First-principles data

Q: What does Stillinger-Weber (force field) give for Cd6SSeTe4 [P3m1, no. 156]?
A: The single-crystal elastic constant C44 is 21.48 GPa, the Poisson's ratio (Hill) is 0.286, the longitudinal wave velocity of the polycrystalline aggregate is 3.691 km/s, the transverse sound velocity v$_t$ of the polycrystalline aggregate is 2.021 km/s and the Debye temperature from elastic constants is 213.0 K.

Task: estimate the HSE06+D3(BJ) result for C$_2$H$_{10}$N$_2$O$_5$ [P2$_1$2$_1$2, No. 18] (under 4 GPa pressure).
Answer: average volume per atom 7.1 Å^3/atom
In the lab, C2H10N2O5 (P21212) at ambient pressure shows a volume of 8.30 Å³/atom (diffraction).

Task: estimate the DFT-r2SCAN result for Si2CSn [Ama2].
Answer: density of states within about 0.2 eV of the Fermi energy 0.294 states/eV per atom

Task: estimate the optB88-vdW result for MgZnHg2Te4 [I-42m].
Answer: heat of formation -0.41 eV atom⁻¹

Q: What does PET-MAD-S 1.6 (machine-learned potential) give for W3TiC2Ge2 [P3m1] (on the lattice of Nb3TiC2Ge2)?
A: The compression modulus is 139 GPa.

Task: estimate the HSE12s result for Rh$_2$CoBi [I4/mmm, No. 139] (collinear up-up-down state).
Answer: theoretical bandgap energy 0.00 eV

Q: What does evGW0@r2SCAN give for La$_2$MoO$_6$ [I$\bar{4}$2m, No. 121]?
A: The theoretical minimum direct energy gap is 6.198 eV.
Experimentally, La2MoO6 (I-42m) has a band gap of 3.65 eV (powder, absorption edge from reflection spectrum).

Task: estimate the DFT-r2SCAN result for BaSrCrNbO6 [F-43m] (spins alternating (001) planes).
Answer: average volume per atom 12.7 Å^3/atom